We ran DFT (r2SCAN) on ordered FeGe0.5Si0.5 (P-6m2) (ε_biax = +3% in the (0001) plane) and found that its density of states N(E) averaged over approximately E_F ± 0.4 eV is 0.598 states/eV per atom, its spin polarization around the Fermi energy is -12.05 % and its maximum spin magnetic moment on a single atom is 2.031 μ_B.

We ran PW91 on Sb (P4/mmm) and found that its density of states N(E) averaged over approximately E_F ± 0.4 eV is 0.534 states/eV per atom.

We ran DFT-PBEsol on Ca2Zr2Ni3O8 (I4/mmm) (lattice parameters set to Sr2Zr2Ni3O8 values) and found that its density of states N(E) averaged over approximately E_F ± 0.4 eV is 0.456 states/eV per atom.

We ran PBE+D3(BJ) on NbW3S8 (P-6m2) (ε_biax = +1.2% in the (0001) plane) (remark: doubtful: the average over energy may be far from the value at the Fermi level itself, and can even change the other way) and found that its density of states N(E) averaged over approximately E_F ± 0.4 eV is 0.190 states/eV per atom.

We ran GFN1-xTB (tight binding) on Mo3ReS8 (Imm2) (+2% biaxial strain in the (010) plane, other dimensions held) and found that its density of states N(E) averaged over approximately E_F ± 0.4 eV is 0.241 states/eV per atom.

We ran DFT-PBEsol on Li3Cu4NbO8 (C2/m) and found that its density of states N(E) averaged over approximately E_F ± 0.4 eV is 0.249 states/eV per atom, its spin polarization around the Fermi energy is 1.18 % and its maximum spin magnetic moment on a single atom is 0.531 μ_B.

We ran DFT (LDA) on Mo3ZrS8 (P-6m2) and found that its density of states N(E) averaged over approximately E_F ± 0.4 eV is 0.147 states/eV per atom.

When ordered NbWSe2.5Te1.5 (Pm) is calculated with DFT (r2SCAN), the density of states N(E) averaged over approximately E_F ± 0.4 eV is 0.380 states/eV per atom.

When ordered Hf0.25Zr0.25Ti0.5Si2 (Amm2) (ε_biax = -2% in the (001) plane) is calculated with DFT-PBEsol, the density of states N(E) averaged over approximately E_F ± 0.4 eV is 0.255 states/eV per atom, the strain-induced change in total energy is 12.88 meV atom⁻¹ and the average of the two in-plane principal stresses (tension taken as positive) is -6.925 GPa.

We ran DFT (r2SCAN) on ordered Hf2.5Ti0.5CN2 (P-3m1) and found that its density of states N(E) averaged over approximately E_F ± 0.4 eV is 0.256 states/eV per atom.

We ran AM05 on FeZn13 (C2/m) and found that its density of states N(E) averaged over approximately E_F ± 0.4 eV is 0.302 states/eV per atom.

We ran WC on Fe2Ga (Cmmm) (at 12 gigapascals) and found that its density of states N(E) averaged over approximately E_F ± 0.4 eV is 0.921 states/eV per atom and its maximum spin magnetic moment on a single atom is 1.659 μ_B.

We ran DFT (LDA) on TiNbN2 (C2/m) (-1.6% uniaxial deformation along [100]) and found that its density of states N(E) averaged over approximately E_F ± 0.4 eV is 0.417 states/eV per atom, its strain-induced change in total energy is 3.339 meV atom⁻¹ and its uniaxial stress (+ tensile, − compressive) is -6.701 GPa.

We ran rSCAN on Fe2InO4 (R-3m) (spin polarisation off) and found that its density of states N(E) averaged over approximately E_F ± 0.4 eV is 0.559 states/eV per atom and its ΔE relative to the FM-initialized calculation is 1478 meV per Fe atom.

When Ti8Al4CN3 (P-3m1) is calculated with DFT-PBE, the density of states N(E) averaged over approximately E_F ± 0.4 eV is 0.452 states/eV per atom.

When Sc2Ge3Te6 (R3m) (ε_biax = -1% in the (0001) plane) is calculated with rev-vdW-DF2, the density of states N(E) averaged over approximately E_F ± 0.4 eV is 0.231 states/eV per atom, the strain-induced change in total energy is 1.387 meV atom⁻¹ and the average of the two in-plane principal stresses (tension taken as positive) is -0.807 GPa.

When TiNiCo2Si2 (P21/c) (shear strain of +3.6% between the [100] and [010] directions) is calculated with DFT-PBEsol, the density of states N(E) averaged over approximately E_F ± 0.4 eV is 0.749 states/eV per atom, the strain-induced change in total energy is 4.570 meV atom⁻¹ and the shear stress component is 3.405 GPa.

When HfZrTi2Se8 (Pmm2) (-1% biaxial strain in the (001) plane) is calculated with DFT-PBE (remark: doubtful: the average over energy may be far from the value at the Fermi level itself, and can even change the other way), the density of states N(E) averaged over approximately E_F ± 0.4 eV is 0.344 states/eV per atom.

We ran optB88-vdW on Al4HfZrC5 (R3m) (ε_biax = +3% in the (0001) plane) and found that its density of states N(E) averaged over approximately E_F ± 0.4 eV is 0.157 states/eV per atom.

When TaRuS4 (P21/c) is calculated with DFT (r2SCAN), the density of states N(E) averaged over approximately E_F ± 0.4 eV is 0.438 states/eV per atom.

We ran DFT-PBE on B2 MnNi (Pm-3m) (remark: not the ground state) and found that its density of states N(E) averaged over approximately E_F ± 0.4 eV is 0.868 states/eV per atom and its maximum spin magnetic moment on a single atom is 3.312 μ_B.

We ran rev-vdW-DF2 on WMo2ReSe8 (Pmm2) and found that its density of states N(E) averaged over approximately E_F ± 0.4 eV is 0.227 states/eV per atom.

We ran DFT-PBEsol on W8CoNiSi2 (P422) (ε_biax = -3% in the (001) plane) and found that its density of states N(E) averaged over approximately E_F ± 0.4 eV is 0.570 states/eV per atom, its strain-induced change in total energy is 50.38 meV atom⁻¹ and its average of the two in-plane principal stresses (tension taken as positive) is -19.38 GPa.

When MnGa4 (Im-3m) (ε_biax = +3.6% in the (001) plane) is calculated with LDA (VWN), the density of states N(E) averaged over approximately E_F ± 0.4 eV is 0.431 states/eV per atom and the maximum spin magnetic moment on a single atom is 0.993 μ_B. Experimentally, MnGa4 (Im-3m) has an ordered moment of 0.8 μB (for Mn, at 1.5 K, by neutron powder diffraction, on a polycrystal).

When WVO4 (P21/c) (spin polarisation off) is calculated with DFT (r2SCAN), the density of states N(E) averaged over approximately E_F ± 0.4 eV is 0.563 states/eV per atom.

When NaGe5 (P-421m) (+2% uniaxial deformation along [110]) is calculated with DFT-PBEsol, the density of states N(E) averaged over approximately E_F ± 0.4 eV is 0.207 states/eV per atom and the uniaxial stress (+ tensile, − compressive) is 2.447 GPa.

When NbTi3O8 (C2/m) (+2.4% (100) biaxial strain, out-of-plane dimension fixed) is calculated with GFN1-xTB (tight binding) (remark: doubtful: the average over energy may be far from the value at the Fermi level itself, and can even change the other way), the density of states N(E) averaged over approximately E_F ± 0.4 eV is 0.413 states/eV per atom.

We ran SCAN on TaVNbCN2 (Amm2) (-1.5% biaxial strain in the (010) plane) and found that its density of states N(E) averaged over approximately E_F ± 0.4 eV is 0.297 states/eV per atom.

We ran DFT (r2SCAN) on Ti8CN3 (P2/m) (at 12 GPa) and found that its density of states N(E) averaged over approximately E_F ± 0.4 eV is 0.466 states/eV per atom.

When Mo6SbSe8 (R-3) is calculated with DFT (r2SCAN), the density of states N(E) averaged over approximately E_F ± 0.4 eV is 0.358 states/eV per atom.

When In2CO (R-3m) is calculated with DFT-PBE (remark: doubtful), the density of states N(E) averaged over approximately E_F ± 0.4 eV is 0.174 states/eV per atom.

When Co3Pt2Si10 (C2/m) is calculated with DFT-PBE, the density of states N(E) averaged over approximately E_F ± 0.4 eV is 0.228 states/eV per atom.